With r2SCAN, we obtain for tungsten digermanide (P6222) a bulk modulus of 189 GPa.

Calculations on indium oxide hydroxide (Pmn21) with r2SCAN+rVV10 yield a bulk modulus of 139 GPa.

With r2SCAN, we obtain for AlYTeO6 (P312) a bulk modulus of 166 GPa.

With r2SCAN, we obtain for Zn3Al (R-3m) a bulk modulus of 89 GPa.

Calculations on TaNbO5 (tantalum niobium oxide) (Cc) with r2SCAN yield a bulk modulus of 131 GPa.

Calculations on 1T-ZrS2 (P-3m1) with r2SCAN+rVV10 yield a bulk modulus of 37 GPa. In experiments on it, the bulk modulus is 32.7 GPa (powder, synchrotron XRD without pressure medium).

With r2SCAN+rVV10, we obtain for CdPb2O (cadmium lead oxide) (I4/mmm) a bulk modulus of 67 GPa.

Calculations on Cu2InMoO4 (R-3m) with r2SCAN+U yield a bulk modulus of 146 GPa.

Calculations on ZrSnO4 (Pmn21) with r2SCAN yield a bulk modulus of 209 GPa.

With r2SCAN+U, we obtain for MgNiPdO4 (P2/m) a bulk modulus of 133 GPa.

Calculations on LiLa3Y3Al3Se14 (P1) with r2SCAN+rVV10 yield a bulk modulus of 58 GPa.

With PBEsol, we obtain for TiNbB4 (titanium niobium boride) (P6/mmm) a bulk modulus of 285 GPa.

With r2SCAN+rVV10, we obtain for NaCl-type lanthanum monoarsenide a bulk modulus of 72 GPa. As measured, LaAs (Fm-3m) has a bulk modulus of 92 GPa.

Calculations on InCdAgSiP2S2 (P-421m) with r2SCAN yield a bulk modulus of 66 GPa.

With r2SCAN, we obtain for Ga2Cd2TlKRb2Cs2Se8 (P21) a bulk modulus of 17 GPa.

Calculations on Nb3TaNi4Sb4O24 (P2) with r2SCAN+U yield a bulk modulus of 196 GPa.